{"formula": "monoclinic ordered In₀.₆₂₅Ga₀.₃₇₅P", "sg": "C2/m", "xc": "r²SCAN", "mean atomic volume [Å^3/atom]": 19.3}
{"formula": "orthorhombic MoPdSi", "sg": "Pnma", "xc": "r²SCAN", "enthalpy of formation [eV/atom]": -0.37}
{"formula": "Mg2Cd5STe6", "sg": "Cm", "case": "+2% uniaxial strain along [010]", "xc": "GLLB-SC", "calculated energy gap [eV]": 1.89}
{"formula": "YAB (YAl₃B₄O₁₂)", "sg": "R32", "case": "at 12 GPa", "experiment": "YAl3B4O12 (R32) at ambient pressure: optical gap 7.5 eV (ultraviolet transmission cutoff)", "xc": "HSE", "calculated min. direct gap [eV]": 7.597}